Calculated properties

With HSE06, we obtain for PbZrO3 (PZO) (Amm2) a calculated direct band gap of 3.985 eV and a median optical transition energy E_med of 8.072 eV.
With r2SCAN, we obtain for Ga2Al3P5 (R3m) (+1.2% uniaxial strain along [11-20]) a calculated direct band gap of 2.300 eV.
With HSE06, we obtain for AgAlS2 (P42/m) a calculated direct band gap of 4.113 eV, a modulus of rigidity (Hill average) of 4.84 GPa, a Young's modulus (Voigt–Reuss–Hill average) of 11.66 GPa, an elastic tensor component C11 of 14.13 GPa, an elastic tensor component C12 of -4.72 GPa and an elastic tensor component C13 of 1.01 GPa. As measured, AgAlS2 (chalcopyrite, I-42d) has a band gap of 3.13 eV.
Calculations on Pb4SnSe5 (R-3m) (at 3 GPa) with r2SCAN yield a calculated direct band gap of 0.229 eV.
With PBE0-1/3, we obtain for C22H14N2O2S (C2/c) (-0.8% biaxial strain in the (100) plane) a calculated direct band gap of 3.853 eV.
Calculations on wurtzite cadmium telluride with r2SCANh yield a calculated direct band gap of 1.690 eV. Measurements on CdTe (P63mc) find a band gap of 1.47 eV (film, UV-Vis absorption).
Calculations on W2S3Se (R3m) (-3.6% biaxial strain in the (0001) plane, other dimensions held) with HSE06+D3(BJ) yield a calculated direct band gap of 2.614 eV.
With LDA, we obtain for ZnAl2GeO6 (R3) a calculated direct band gap of 3.610 eV.
Calculations on C6H14S5 (C2) (at 3 GPa) with GLLB-SC yield a calculated direct band gap of 5.939 eV.
Calculations on Sr2In2Se5 (Ima2) with B1WC yield a calculated direct band gap of 0.958 eV.
Calculations on C34H42N6NiS4 (P-1) (at 3 GPa) with r2SCAN+D3(BJ) yield a calculated direct band gap of 0.552 eV.
With PBE0, we obtain for Sr6Ca6SnSi5 (P-6) (-0.75% biaxial strain in the (0001) plane) a calculated direct band gap of 1.054 eV.
Calculations on GaAlPAs (Pmm2) (at 6 GPa) with M08-SO yield a calculated direct band gap of 3.885 eV.
Calculations on CS2 (carbon disulphide) (Cmce) (at 4 GPa) with HSE06+D3 yield a calculated direct band gap of 3.238 eV.
Calculations on YLuAl2O6 (P4/mmm) with HSE06 yield a calculated direct band gap of 4.784 eV.
Calculations on MgCd2Zn3Te6 (P3m1) with HSE12s yield a calculated direct band gap of 1.910 eV.